Computed values

HSEsol predicts that monoclinic Li<sub>3</sub>Ga<sub>5</sub>N<sub>6</sub> (Cm) has a computed energy gap of 2.90 eV.

evGW0 gives thallium indium disulfide-III a computed energy gap of 1.19 eV. In experiments on TlInS2 (monoclinic layered, C2/c), the band gap is 2.23 eV (300 K, optical measurements).

HSE06 gives orthorhombic Al<sub>5</sub>O<sub>6</sub>(AsO<sub>4</sub>) (Pmn2<sub>1</sub>) a computed energy gap of 5.72 eV.

r2SCAN+rVV10 gives orthorhombic BiInWO<sub>6</sub> (Pca2<sub>1</sub>) a computed energy gap of 2.24 eV.

HSE06 predicts that CdB2O4 (I-4) has a computed energy gap of 5.52 eV.

HSE06 predicts that monoclinic CaBi<sub>2</sub>O<sub>4</sub> (C2/m) has a computed energy gap of 3.72 eV.

HSE06 gives wolframite-type MgWO4 (P2/c) a computed energy gap of 4.87 eV. Experimentally, MgWO4 (P2/c) has a band gap of 4.06 eV (wolframite, monoclinic).

HSE06 gives monoclinic Y<sub>2</sub>HfS<sub>5</sub> (C2/m) a computed energy gap of 2.38 eV.

HSE06 predicts that tetragonal Ga<sub>4</sub>SnSb<sub>2</sub>Se (I-42m) has a computed energy gap of 0.67 eV.

HSEsol gives monoclinic Mg<sub>15</sub>AlTe<sub>8</sub>Se<sub>8</sub> (Cm) a computed energy gap of 2.21 eV.

r2SCANh predicts that monoclinic Ag<sub>15</sub>CuGa<sub>8</sub>B<sub>8</sub>O<sub>32</sub> (C2) has a computed energy gap of 1.47 eV.

r²SCAN gives orthorhombic MgAgAl (Cmcm) a computed energy gap of 0.00 eV.

HSE06 gives LiMn11Ge11O32(SO4) (P1) a computed energy gap of 2.04 eV.

r²SCAN predicts that cubic Mg<sub>6</sub>ZrO<sub>8</sub> (Fm-3m) has a computed energy gap of 5.31 eV.

r2SCAN+rVV10 predicts that B2AsP (P-4m2) has a computed energy gap of 1.05 eV.

HSE06 predicts that MgSb2O6 (P-31m) has a computed energy gap of 4.23 eV. Experimentally, MgSb2O6 (P42/mnm) has a band gap of 4.05 eV (powder, UV-vis diffuse reflectance).

r2SCAN+rVV10 predicts that orthorhombic Hg<sub>4</sub>SnSe<sub>6</sub> (C222) has a computed energy gap of 0.23 eV.

DD-RSH-CAM with spin-orbit coupling predicts that enargite-type copper thiophosphate has a computed energy gap of 2.58 eV.

G0W0 with spin-orbit coupling predicts that Ba2CaMoO6 (I4/m) has a computed energy gap of 3.93 eV.

DD-r2SCANH with spin-orbit coupling predicts that tetragonal CdBe<sub>3</sub>Te<sub>4</sub> (I-42m) has a computed energy gap of 2.78 eV.

HSE06 gives cubic Y<sub>2</sub>Ac<sub>3</sub>Al<sub>3</sub>O<sub>12</sub> (Ia-3d) a computed energy gap of 4.73 eV.

r2SCANh gives monoclinic Hf<sub>22</sub>TaNbO<sub>24</sub>N<sub>16</sub> (Pm) a computed energy gap of 1.49 eV.

DD-r2SCANH with spin-orbit coupling predicts that rhombohedral Ta<sub>2</sub>W<sub>2</sub>O<sub>11</sub> (R-3m) has a computed energy gap of 5.24 eV.

G0W0 with spin-orbit coupling predicts that monoclinic tantalum pentoxide (C2) has a computed energy gap of 3.90 eV. When Ta2O5 (phase not stated) is measured, the band gap is 4.0 eV (approximate).